Crystal, Space group, System, measured, Method, Remark, Result
hexagonal RhPt, "P-6m2, #187", -, -, PBEsol+DMFT, -, largest screened d-shell local moment in the paramagnetic phase 0.264 μ_B; largest instantaneous d-shell moment m_inst 1.323 μ_B; QP mass enhancement 1.202
cubic GaRhTiMg, "F-43m, #216", -, -, DFT (LDA), -, cell volume per atom 14.4 Å³/atom
tetragonal Pt2PdFe, "P4/mmm, #123", -, -, DFT (r2SCAN), -, ΔEf -0.26 eV/atom
orthorhombic In2AlGaNAs3, "Pmm2, #25", -, -, hybrid DFT (HSE06), -, calculated band gap 0.00 eV
trigonal Mg4SiGeO8, "P3m1, #156", -, -, DFT (r2SCAN), -, εs 7.8
tetragonal Hf3Ta2Zr, "P4/mmm, #123", -, -, revTPSS, -, density of states N(E) averaged over approximately EF ± 0.2 eV 1.714 states/eV per atom
orthorhombic RhCo, "Amm2, #38", constrained to the FeCo lattice, -, DFT (r2SCAN), doubtful: it relaxed to a cell whose proportions differ from the given one's by over 8%, density of states N(E) averaged over approximately EF ± 0.2 eV 0.956 states/eV per atom; spin polarization around the Fermi energy -19.51 %; largest on-site spin moment 2.098 μ_B
monoclinic B4N2AsP, "Pm, #6", -, -, optPBE-vdW, -, density of states N(E) averaged over approximately EF ± 0.4 eV 0.025 states/eV per atom
K6OTe2, Fm-3m, -, -, DD-r²SCANH, -, calculated min. direct gap 3.090 eV
Mg2AgGaSe4, I-42m, +1.12% shear strain between [100] and [001], -, DFT (r2SCAN), without LO-TO splitting, highest-frequency Γ mode without LO–TO splitting 282 1/cm
tetragonal Al4Zr5La, "P4/mmm, #123", -, -, mBEEF, doubtful: it includes the strain energy of another functional's geometry, ΔEf -0.35 eV/atom
orthorhombic AgYSSe, "Cmm2, #35", uniaxial [010] strain of +0.75%, -, DFT (PBEsol), doubtful, mean high-frequency relative permittivity 9.082; zero-frequency electronic refractive index (directional average) 3.014
beta-molybdenum diboride, "R-3m, #166", at p = 10 GPa, MoB2 (P6/mmm) at ambient pressure: volume 8.27 Å³/atom (diffraction), HSE12s, -, cell volume per atom 8.7 Å³/atom
hexagonal AuLiGe2, "P-6m2, #187", -, -, PET-MAD-S 1.6 (machine-learned potential), without LO-TO splitting, highest-frequency Γ mode without LO–TO splitting 415 1/cm
trigonal Ta2CaSrBa2O9, "P-3m1, #164", -, -, MACE-MPA-0+D3(BJ) (machine-learned potential), -, Voigt–Reuss–Hill shear modulus 70.74 GPa; VRH Young's modulus 179.2 GPa; C11 224.2 GPa; C12 88.97 GPa; C13 81.97 GPa; C33 201.1 GPa
tetragonal SnHgK2Te4, "I-42m, #121", constrained to the Rb2HgSnTe4 lattice, -, DFT (LDA), without LO-TO splitting, highest-frequency Γ mode without LO–TO splitting 183 1/cm
trigonal BiHgLiF6, "P3, #143", uniaxial [0001] strain of +1%, -, DFT (r2SCAN), -, strain averaged over the two transverse directions -0.409 %
monoclinic Li3NaB2F10, "C2/m, #12", -, -, evGW0@r²SCAN, -, calculated min. direct gap 12.72 eV
orthorhombic Sn2Si2Ge3C, "Cmm2, #35", -, -, OFR2, -, ΔEf 0.30 eV/atom
rhombohedral PtHfS2, "R-3m, #166", -, -, DFT (LDA), -, cell volume per atom 18.5 Å³/atom
orthorhombic H5NCl2, "Imm2, #44", -, -, HSE06+D3, -, calculated band gap 6.80 eV
rhombohedral MgB2SiO6, "R-3, #148", -, -, r²SCAN50, -, calculated band gap 11.61 eV
orthorhombic SiGe, "Pnnm, #58", -, -, PET-OMAD-S (machine-learned potential), -, cell volume per atom 21.2 Å³/atom
Mg2WCu3, P4/mmm, -, -, r²SCAN+D3(BJ), -, cell volume per atom 14.0 Å³/atom